First-principles data

[r2SCAN] TaBa2AgO6 (Fm-3m): volume = 14.2 Å³ per atom
[r2SCAN+rVV10] Cr2KO4 (P21/m): volume = 13.0 Å³ per atom
[r2SCAN] Be2NaRbF6 (I4/mmm): volume = 14.4 Å³ per atom
[r2SCAN] Be4Cl3F5 (P1): volume = 15.8 Å³ per atom
[r2SCAN+U] Fe2OF3 (Amm2): volume = 11.6 Å³ per atom
[HSEsol] Tl2HgSnS4 (I-42m): volume = 25.1 Å³ per atom
[PBE] rock-salt ScN: volume = 11.5 Å³ per atom [observed: volume = 10.94 Å³/atom (diffraction)]
[r2SCAN+rVV10] Cu4O3 (I41/amd): volume = 11.7 Å³ per atom [observed: volume = 12.09 Å³/atom (diffraction)]